Within PET-OMat-S (machine-learned potential), rhombohedral Ta2IrCo3 [#166] is found to have an average volume per atom of 13.5 Å^3/atom.
Within PBEsol, TiVC [P4/nmm] (on the lattice of TiVN) is found to have a ρλ figure of merit for c-axis transport of 10.41 10⁻¹⁶ Ω m².
Within PBEsol, cubic InSnSb [#216] is found to have an electronic density of states near the Fermi level (within about 0.2 eV) of 0.668 states/eV per atom and an average electron speed at the Fermi level of 9.118 10⁵ m/s.
MgZnPbSnS4 [P2/m] (+2.4% uniaxial strain along [010], other dimensions held) was studied in CHGNet 0.3.0 (machine-learned potential), where its minimum optical phonon frequency ω_min at the Γ point (imaginary modes negative) equals -90.17 1/cm.
Within PBEsol, monoclinic YAgTe2 [#10] (remark: doubtful) is found to have a static dielectric constant κ of 19.8.
Within PBEsol, orthorhombic ScIrGa2 [#63] (+3% uniaxial strain along [010], other dimensions held) (remark: without LO-TO splitting) is found to have a top zone-centre optical mode of 231 1/cm.
Within LDA, orthorhombic Mg3Au2Cu [#65] (remark: doubtful: it includes the strain energy of another functional's geometry) is found to have a ΔHf of -0.46 eV/atom.
orthorhombic YPdAl2 [#63] was studied in SCAN+rVV10, where its electronic density of states near the Fermi level (within about 0.2 eV) equals 0.419 states/eV per atom.
Within r²SCAN+rVV10, rhombohedral ZnHfO3 [#148] is found to have an average volume per atom of 11.4 Å^3/atom.
triclinic GaPS3Se [#1] was studied in WC, where its calculated Eg equals 2.06 eV.
MgCdSc8Zr2 [I4/mmm] was studied in LDA, where its electronic density of states near the Fermi level (within about 0.4 eV) equals 1.470 states/eV per atom.
monoclinic CoPt3 [#12] (+3.6% biaxial strain in the (001) plane) was studied in PBEsol+SOC, where its electronic density of states near the Fermi level (within about 0.2 eV) equals 1.319 states/eV per atom, its largest local magnetic moment (spin contribution) equals 2.023 μB and its max. abs. orbital moment on a single atom equals 0.078 μB. Measurements on unstrained CoPt3 (Pm-3m) find an ordered moment of 1.64 μB (for Co, polarized neutron diffraction).
Within HISS, tetragonal ZrCoNiSi2 [#119] (+2% uniaxial strain along [001], other dimensions held) is found to have an electronic density of states near the Fermi level (within about 0.2 eV) of 0.225 states/eV per atom, a spin polarization ratio near the Fermi energy of 14.70 %, a largest local magnetic moment (spin contribution) of 1.649 μB, a strain energy Es of 4.710 meV atom⁻¹ and an axial stress under uniaxial loading (tensile positive) of 5.503 GPa.
Within SevenNet-l3i5+D3(BJ) (machine-learned potential), GdSeF [P4/nmm] (on the lattice of GdSF) is found to have a minimum optical phonon frequency ω_min at the Γ point (imaginary modes negative) of 84.85 1/cm.
orthorhombic Cs2Pd3Se4 [#69] was studied in LDA (remark: doubtful: it includes the strain energy of another functional's geometry), where its ΔHf equals -0.73 eV/atom.
CrFe2ScN [P4/mmm] was studied in r2SCAN, where its average volume per atom equals 12.0 Å^3/atom.